Simulation summary

We ran HSE06 on PtBi<sub>8</sub>Si<sub>7</sub>O<sub>28</sub> (P1) and found that its calculated minimum vertical gap between the valence and conduction bands is 1.49 eV.

When monoclinic double perovskite NbSmSr<sub>2</sub>O<sub>6</sub> is calculated with HSE06 (remark: 4f levels left out), the calculated minimum vertical gap between the valence and conduction bands is 4.96 eV and the calculated band gap with SOC is 4.83 eV.

We ran HSE06 on Ag<sub>3</sub>NdTe<sub>3</sub> (R-3) (remark: 4f levels left out) and found that its calculated minimum vertical gap between the valence and conduction bands is 1.80 eV and its calculated band gap with SOC is 1.40 eV.

We ran HSE06 on Hg2NpO4 (P-1) and found that its calculated minimum vertical gap between the valence and conduction bands is 2.08 eV.

We ran HSE06 on BiLa<sub>3</sub>O<sub>6</sub> (Ia-3) and found that its calculated minimum vertical gap between the valence and conduction bands is 3.65 eV.

When InZnAgSe<sub>3</sub> (Cm) is calculated with HSE06, the calculated minimum vertical gap between the valence and conduction bands is 0.92 eV and the calculated band gap with SOC is 0.90 eV.

We ran HSE06 on CdAg<sub>4</sub>Ge<sub>2</sub>S<sub>7</sub> (Cc) and found that its calculated minimum vertical gap between the valence and conduction bands is 1.92 eV.

When VIn<sub>2</sub>Te<sub>4</sub> (P-3m1) is calculated with HSE06, the calculated minimum vertical gap between the valence and conduction bands is 1.13 eV.

We ran HSE06 on NASICON-type silver titanium phosphate and found that its calculated minimum vertical gap between the valence and conduction bands is 3.75 eV and its calculated band gap with SOC is 3.65 eV.

When CsNa5Te3 (Cmcm) is calculated with HSE06, the calculated minimum vertical gap between the valence and conduction bands is 2.74 eV.

When InBiS (Pnma) is calculated with HSE06, the calculated minimum vertical gap between the valence and conduction bands is 1.29 eV and the calculated band gap with SOC is 0.56 eV.

We ran HSE06 on Pb2GeTeSe2 (P3m1) and found that its calculated minimum vertical gap between the valence and conduction bands is 0.88 eV and its calculated band gap with SOC is 0.48 eV.

We ran HSE06 on barium silicofluoride (R-3m) and found that its calculated minimum vertical gap between the valence and conduction bands is 10.16 eV and its calculated band gap with SOC is 10.17 eV.

When ordered BeTe<sub>0.6</sub>Se<sub>0.4</sub> (I-4m2) is calculated with HSE06, the calculated minimum vertical gap between the valence and conduction bands is 2.68 eV.

We ran HSE06 on inverse spinel dizinc stannate (P4<sub>1</sub>22) and found that its calculated minimum vertical gap between the valence and conduction bands is 3.24 eV and its calculated band gap with SOC is 3.24 eV.

We ran HSE06 on InSbSe3 (Cmc21) and found that its calculated minimum vertical gap between the valence and conduction bands is 1.31 eV and its calculated band gap with SOC is 0.51 eV. When InSbSe3 (Pnma) is measured, the band gap is 0.92 eV (optical measurement).

We ran HSE06 on NbTl<sub>3</sub>O<sub>4</sub> (P6<sub>3</sub>) and found that its calculated minimum vertical gap between the valence and conduction bands is 3.94 eV.

When spinel cadmium dichromium tetraoxide is calculated with r2SCAN+U, the calculated minimum vertical gap between the valence and conduction bands is 2.61 eV.

When KGe<sub>2</sub>V<sub>3</sub>O<sub>9</sub> (P6<sub>3</sub>/mmc) is calculated with r2SCAN+U, the calculated minimum vertical gap between the valence and conduction bands is 1.44 eV.

We ran HSE06 on SbAsSe<sub>3</sub> (Pnma) and found that its calculated minimum vertical gap between the valence and conduction bands is 1.04 eV and its calculated band gap with SOC is 0.93 eV.

When ordered Ba<sub>0.2</sub>Sr<sub>0.8</sub>O (R-3m) is calculated with HSE06, the calculated minimum vertical gap between the valence and conduction bands is 4.27 eV, the calculated band gap with SOC is 4.22 eV, the mass density is 5.28 g/cm^3 and the signed distance to the hull of all other phases (positive above) is 15 meV per atom.

We ran HSE06 on Sn<sub>2</sub>SiSe<sub>6</sub> (Ibam) and found that its calculated minimum vertical gap between the valence and conduction bands is 2.13 eV and its calculated band gap with SOC is 1.90 eV.

When Tl2NpF6 (C2/c) is calculated with r2SCAN, the calculated minimum vertical gap between the valence and conduction bands is 1.67 eV.

We ran HSE06 on HfP2O6F2 (P-3m1) and found that its calculated minimum vertical gap between the valence and conduction bands is 6.71 eV.

When VMg<sub>2</sub>N<sub>3</sub> (Cc) is calculated with HSE06, the calculated minimum vertical gap between the valence and conduction bands is 3.00 eV.

We ran HSE06 on ZnBaOSe (P6<sub>3</sub>mc) and found that its calculated minimum vertical gap between the valence and conduction bands is 3.07 eV.

When osmium disilicide (Cmce) is calculated with HSE06, the calculated minimum vertical gap between the valence and conduction bands is 1.56 eV.

We ran HSE06 on GdK<sub>3</sub>F<sub>6</sub> (P2<sub>1</sub>/c) and found that its calculated minimum vertical gap between the valence and conduction bands is 8.35 eV and its calculated band gap with SOC is 8.08 eV.

When CdSbP (C2) is calculated with HSE06, the calculated minimum vertical gap between the valence and conduction bands is 1.36 eV and the calculated band gap with SOC is 0.74 eV.

When ZnHg<sub>3</sub>Mg<sub>8</sub>S<sub>12</sub> (P1) is calculated with r2SCANh, the calculated minimum vertical gap between the valence and conduction bands is 2.97 eV, the calculated band gap with SOC is 2.96 eV, the mass density is 3.74 g/cm^3 and the signed distance to the hull of all other phases (positive above) is 34 meV per atom.

We ran HSE06 on Ca<sub>2</sub>Li<sub>3</sub>SbO<sub>6</sub> (Fddd) and found that its calculated minimum vertical gap between the valence and conduction bands is 5.14 eV, its mass density is 3.77 g/cm^3 and its signed distance to the hull of all other phases (positive above) is 29 meV per atom.

When pyrochlore Ta<sub>2</sub>Hg<sub>2</sub>O<sub>7</sub> is calculated with HSE06, the calculated minimum vertical gap between the valence and conduction bands is 2.68 eV, the calculated band gap with SOC is 2.00 eV, the mass density is 10.12 g/cm^3 and the signed distance to the hull of all other phases (positive above) is -16 meV per atom. In the lab, Ta2Hg2O7 (Fd-3m) shows a band gap of 1.8 eV (n-type electrode).